Computed values

r2SCAN+rVV10 gives spinel Se₄Y₂Zn a volume of 27 Å³/atom.
PBE predicts that Al₂MgRh (space group #136) has a density of 4.18 g/cm³, an energy above competing phases of 56 meV/atom, a cohesive energy of 4.07 eV/atom and a states at Fermi level of 0.50 per eV per atom.
r2SCAN predicts that BaO₄Se (space group #88) has a density of 4.88 g/cm³, an energy above competing phases of 23 meV/atom and a cohesive energy of 4.51 eV/atom.
r2SCAN predicts that H₂Pd₄Sc (space group #87) has a net moment of 0.0 μB/atom.
r2SCAN+rVV10 predicts that Nb₆PdRh (space group #200) has an energy of formation of -0.2 eV/atom.
LDA predicts that UB6 (space group Pm-3m) (compare: mixture) has a volume in LDA of 9.15 Å³ per atom, a formation energy in LDA of -0.224 eV per atom and a largest moment on an atom in LDA of 1.88 μB.
r2SCAN gives Na₂O₂ (space group #194) a net moment of 0.0 μB/atom.
r2SCAN+rVV10 predicts that MgZn2-type Re₂Sc has a highest plasma frequency of 4.85 eV and a ratio of the highest to the middle plasma frequency of 1.2.
r2SCAN predicts that LiBaNiGe (space group Cmcm) has an energy of formation of -0.3 eV/atom.
Experimentally, BiCl6Cs2Na (Fm-3m) has a highest zone-centre phonon of 286 cm⁻¹ (film, Raman). r2SCAN+rVV10 predicts that elpasolite BiCl₆Cs₂Na (remark: without LO-TO splitting) has a top optical phonon of 287 cm-1.
phonons alone in r2SCAN, at 300 K gives RbPtAs (space group P213) a mean free path of electrons at 300 K in r2SCAN of 9.8 nm.
HSE06 gives AsBe₂P₃Sr₂ (space group #44) a calculated least direct gap of 0.58 eV.
r2SCAN gives Cu₄LiTi (space group #216) a density of 6.56 g/cm³, a cohesive energy of 3.63 eV/atom and a states at Fermi level of 0.80 per eV per atom.
r2SCAN gives CaNiSi₂ (space group #63) an energy of formation of -0.6 eV/atom.
HSE06 gives AsO₆SbZn (space group #149) a volume of 11 Å³/atom.
r2SCAN+rVV10 predicts that KYNi2Te4 (space group P4mm) has a density of 6.26 g/cm³, an energy above competing phases of 234 meV/atom, a cohesive energy of 3.84 eV/atom and a states at Fermi level of 0.52 per eV per atom.
vdW-DF-cx gives I₄NaY (space group #10) a net moment of 0.0 μB/atom.
r2SCAN+rVV10 predicts that CsCuHfSe₃ (space group #63) has an energy of formation of -1.3 eV/atom.
r2SCAN, of the electrons alone, at long wavelengths gives low-temperature monoclinic BaBiO₃ (space group #14) a refractive index of 2.898 and a birefringence of 0.110.
PBE predicts that CaPdY (space group #62) has an energy of formation of -0.6 eV/atom.
r2SCAN gives BBaH₅ (space group #186) a calculated band gap of 3.3 eV.
r2SCAN predicts that BeRh₂Si₂ (space group #164) has a density of 6.87 g/cm³, an energy above competing phases of 73 meV/atom, a cohesive energy of 5.43 eV/atom and a states at Fermi level of 0.30 per eV per atom.
r2SCAN, of the electrons alone, at long wavelengths predicts that Hf₃O₇Rb₂ (space group #10) has a birefringence of 0.251 and a refractive index of 1.819.
r2SCAN gives PPtTh (space group #187) a least plasma energy over polarisations of 2.57 eV, a share of sunlight that a flat surface absorbs of 54 %, a plasmonic quality −ε1/ε2 at 633 nm of 0.00, a reflectance at 633 nm of 53 %, a transmittance of daylight through a film 10 nm thick of 28 % and a contrast of the reflectance between polarisations at 633 nm of 16 points.
a constant relaxation time in r2SCAN with spin-orbit coupling gives CuLi₂Se₄Ta (space group #111) (temperature: 600, doping: 20) a Seebeck coefficient with 10²⁰ electrons per cm³ at 600 K from the bands alone of -254 μV/K and a Seebeck coefficient with 10²⁰ holes per cm³ at 600 K from the bands alone of 330 μV/K.
r2SCAN+rVV10 predicts that KNa3BaP2 (space group R3m) has a calculated band gap of 1.3 eV.
r2SCAN gives K2Sn2O3 (space group R32) (remark: without LO-TO splitting) a top optical phonon of 711 cm-1.
scattering in proportion to the density of states in r2SCAN with spin-orbit coupling gives Bi₂ClS (space group #166) (temperature: 300) a Seebeck coefficient without doping at 300 K, with scattering in proportion to the density of states of 20 μV/K.
r2SCAN with spin-orbit coupling gives MgPo (space group #186) a spin splitting at the valence edge in r2SCAN of 3 meV, a Rashba coefficient of the valence edge in r2SCAN of 0.20 eV Å, a share of the valence edge's spins on one axis in r2SCAN of 50 %, an overall share of the valence edge's spins on one axis in r2SCAN of 50 % and a spin splitting at the conduction edge in r2SCAN of 0.000 meV.
r2SCAN gives Nb2MoSn (space group P42/mmc) a width of the hyperbolic range of photon energy of 0.00 eV, a chroma C* of 2, a lightness L* of 80, a redness a* of 0.00, a yellowness b* of -2 and a least plasma energy over polarisations of 2.41 eV.
an independent-particle absorption spectrum (r2SCAN+rVV10, shifted to HSE06's gap) gives SnNbCl7 (space group Cm) a birefringence at 589 nm of 0.133, a refractive index at 589 nm of 2.31 and a calculated height of the onset of absorption above the band gap of 0.08 eV.
Experiment gives TiO (Fm-3m) a volume of 9.11 Å³/atom (diffraction). r2SCAN gives TiO (space group Fm-3m) a volume of 10 Å³/atom.